Calculated properties

When BeS (F-43m) is measured, the bulk modulus is 105 GPa. When BeS (P63mc) is calculated with r2SCAN meta-GGA, the bulk modulus B is 97 GPa.
We ran r2SCAN+rVV10 on ZrSe$_2$S (P2$_1$/m, #11) and found that its bulk modulus B is 37 GPa.
When K2Zr(NH2)6 (R-3c) is calculated with r2SCAN meta-GGA, the bulk modulus B is 24 GPa.
When LiCl (Fm-3m) is measured, the bulk modulus is 35.4 GPa (4.2 K). When LiCl (P63mc) is calculated with r2SCAN meta-GGA, the bulk modulus B is 26 GPa.
When In$_2$Ca$_3$Si$_3$O$_{12}$ (Ia$\bar{3}$d, #230) is calculated with r2SCAN meta-GGA, the bulk modulus B is 143 GPa.
We ran r2SCAN meta-GGA on ScB$_4$ (P4/mbm, #127) and found that its bulk modulus B is 183 GPa.
When AgNi$_6$Y$_{12}$ (Im$\bar{3}$, #204) is calculated with r2SCAN meta-GGA, the bulk modulus B is 55 GPa.
When Al$_6$ZnPd$_5$ (P2/m, #10) is calculated with r2SCAN meta-GGA, the bulk modulus B is 157 GPa.
We ran r2SCAN meta-GGA on Ag$_5$PtPd$_4$ (P$\bar{1}$, #2) and found that its bulk modulus B is 146 GPa.
We ran r2SCAN meta-GGA on In$_2$MgSc$_2$ (P4/mbm, #127) and found that its bulk modulus B is 64 GPa.
We ran r2SCAN meta-GGA on TiHf$_2$ScN$_4$ (P2/m, #10) and found that its bulk modulus B is 239 GPa.
When Ca2AgAu (Amm2) is calculated with r2SCAN meta-GGA, the bulk modulus B is 46 GPa.
We ran r2SCAN+U on CrZnAgF$_6$ (P$\bar{3}$1c, #163) and found that its bulk modulus B is 57 GPa.
When AlAgLa$_2$S$_5$ (Cmc2$_1$, #36) is calculated with r2SCAN meta-GGA, the bulk modulus B is 66 GPa.
When Ir$_2$BaGeAs (I4mm, #107) is calculated with r2SCAN meta-GGA, the bulk modulus B is 88 GPa.
We ran r2SCAN meta-GGA on ordered Ba$_{0.5}$Ca$_{0.5}$Ga (P4/mmm, #123) and found that its bulk modulus B is 34 GPa.
When ZnPtSr (Pnma, #62) is calculated with r2SCAN meta-GGA, the bulk modulus B is 73 GPa.
When C$_4$H$_{14}$MgN$_2$O$_{10}$P$_2$ (P2$_1$, #4) is calculated with r2SCAN+rVV10, the bulk modulus B is 34 GPa.
When Ni2PtS4 (Imma) is calculated with r2SCAN meta-GGA, the bulk modulus B is 102 GPa.
We ran r2SCAN meta-GGA on Ni$_4$Ti$_3$As$_4$ (I$\bar{4}$2m, #121) and found that its bulk modulus B is 144 GPa.
When VTi$_2$C$_3$ (Immm, #71) is calculated with r2SCAN meta-GGA, the bulk modulus B is 282 GPa.
When Al$_2$(HPO$_3$)$_3$·4H$_2$O (P2$_1$, #4) is calculated with r2SCAN meta-GGA, the bulk modulus B is 35 GPa.
We ran r2SCAN meta-GGA on Co3PdGa4 (Pmmm) and found that its bulk modulus B is 170 GPa.
When V$_2$P$_3$O$_{10}$ (P2$_1$/m, #11) is calculated with r2SCAN+U, the bulk modulus B is 123 GPa.
We ran r2SCAN meta-GGA on CrV$_3$Nb$_2$ (R$\bar{3}$m, #166) and found that its bulk modulus B is 208 GPa.
When Y2Ni3PdP4 (P-4m2) is calculated with r2SCAN meta-GGA, the bulk modulus B is 150 GPa.
When Y2IrPdIn4 (Amm2) is calculated with r2SCAN meta-GGA, the bulk modulus B is 97 GPa.
We ran r2SCAN meta-GGA on Ca2ZrNbN4 (P2/m) and found that its bulk modulus B is 190 GPa.
We ran r2SCAN meta-GGA on Sn$_2$CuSc$_6$ (P$\bar{6}$2m, #189) and found that its bulk modulus B is 73 GPa.
We ran r2SCAN meta-GGA on UNa$_2$F$_8$ (I4/mmm, #139) and found that its bulk modulus B is 28 GPa.
We ran r2SCAN meta-GGA on strontium hydride bromide (P4/nmm, #129) and found that its bulk modulus B is 36 GPa.
We ran r2SCAN meta-GGA on Ba2PdAu3Ga4 (P-4m2) and found that its bulk modulus B is 70 GPa.